| Compound | Space group | System | experiment | Theory | Remark | Result |
|---|---|---|---|---|---|---|
| Bi2Ge3O9 | P63/m | Si substituting for Ge, 1 in 6 | - | DFT (r2SCAN) | - | energy of substitution -3.68 eV |
| (100)-oriented Al3B2As5 surface | Imm2, No. 44 | 5.6-Å-thick slab | - | DFT-PBEsol | - | surface energy 0.88 J/m² |
| Cu2BaP2 | Cmme, No. 67 | Te_P (4-fold site), 1/12 substitution | - | r²SCAN+SOC | - | electronic DOS in a window of about ±0.4 eV centered on the Fermi energy 0.352 states/eV per atom |
| alpha-germanium(II) sulfide | - | Nb_Ge, 1/16 substitution | undoped GeS (orthorhombic layered alpha-GeS, Pnma): band gap 1.69 eV (0 K, optical absorption) | sX-LDA | - | calculated maximum bandgap in the neighbourhood of the Fermi energy 0.810 eV; calculated HOMO-LUMO gap 0.810 eV; net spin magnetisation per cell 3 μB; maximum spin magnetic moment on a single atom 2.020 μB |
| (100)-oriented RhLaMgGe2 surface | I-4m2, No. 119 | 10.4-Å-thick slab | - | hybrid DFT (HSE06) | - | electronic DOS in a window of about ±0.2 eV centered on the Fermi energy 0.451 states/eV per atom |
| (110)-oriented AgRuTi4 surface | P4/mmm, No. 123 | 6.4-Å-thick slab | - | DFT (r2SCAN) | - | vacuum work function 4.12 eV |
| NbTa2Ti3Ge4 | Amm2, No. 38 | - | - | DFT-PBEsol | - | formation enthalpy -0.64 eV atom⁻¹ |
| pilsenite (Bi4Te3) | - | - | - | hybrid DFT (HSE06) | doubtful: the k-points may have missed a band edge, or a crossing of bands | calculated HOMO-LUMO gap 0.056 eV |
| HgSnS2 | P-3m1, No. 164 | Ge_Sn, 1/9 substitution | - | r²SCAN+SOC | doubtful: it includes the strain energy of another functional's geometry | energy of substitution 0.82 eV |
| (11-20)-oriented AgCsTeCl6 surface | P312, No. 149 | 10.4-Å-thick slab | - | HISS | - | ionization energy 7.56 eV |
| perovskite NiLaO3 | R-3c, No. 167 | Li_Ni, 1/8 substitution | - | DFT-PBEsol | - | electronic DOS in a window of about ±0.4 eV centered on the Fermi energy 0.381 states/eV per atom; spin polarization around the Fermi energy -2.32 %; net spin magnetisation per cell 0.482 μB; maximum spin magnetic moment on a single atom 0.154 μB |
| Au2As2SeS | Pc | - | - | DFT (LDA) | doubtful: it includes the strain energy of another functional's geometry | formation enthalpy 0.02 eV atom⁻¹ |
| (100)-oriented ordered In0.2Al0.8N surface | I-4, No. 82 | 10.6-Å-thick slab | - | DFT (r2SCAN) | - | ionization energy 5.99 eV |
| alpha-elemental magnesium | - | Pb_Mg, 1/36 substitution | - | DFT (r2SCAN) | - | electronic DOS in a window of about ±0.4 eV centered on the Fermi energy 0.344 states/eV per atom |
| AuAgCoY8 | Cm, No. 8 | - | - | DFT (r2SCAN) | - | electronic DOS in a window of about ±0.4 eV centered on the Fermi energy 0.849 states/eV per atom; E_mix (ref. Y8CoAg2 and Y8CoAu2, both C2/m) 0.899 meV/atom |
| MgSc2Br6 | C2/m | sheet, 3 layers | - | rVV10 | - | electronic DOS in a window of about ±0.2 eV centered on the Fermi energy 0.682 states/eV per atom |
| (0001)-oriented Sn2Ca6O surface | P-3m1, No. 164 | 11.3-Å-thick slab | - | DFT-PBEsol | - | surface energy 0.80 J/m² |
| (11-20)-oriented MoBaF6 surface | R-3m, No. 166 | 11.2-Å-thick slab | - | DFT (r2SCAN) | - | maximum spin magnetic moment on a single atom 1.260 μB |
| La8SiBi5 | I-4, No. 82 | neutral He_i, 28-atom simulation cell, with respect to the elemental phases | - | DFT (r2SCAN) | - | formation energy 0.93 eV |
| Ni4Pt4Co5 | I4/m, No. 87 | - | - | PET-OMat-S (machine-learned potential) | - | formation enthalpy -0.07 eV atom⁻¹ |
| Nb3Mn8Ir | P3m1 | neutral Mn vacancy (site 2 of 4), 36-atom cell, from the pure elements | - | DFT-PBEsol | - | formation energy 2.42 eV |
| Zr2TiCo3Cu6 | Fmmm | - | - | DFT (LDA) | doubtful: it includes the strain energy of another functional's geometry | E_mix (ref. ZrCoCu2 and TiCoCu2, both I4/mmm) 9.212 meV/atom |
| TaHf2VC4 | R-3m, No. 166 | neutral N_i, 32-atom simulation cell, with respect to the elemental phases | - | PET-OMat-S (machine-learned potential) | - | formation energy 2.12 eV |
| Ni6ScGe4 | P-6m2, No. 187 | - | - | DFT (r2SCAN) | - | electronic DOS in a window of about ±0.4 eV centered on the Fermi energy 0.488 states/eV per atom |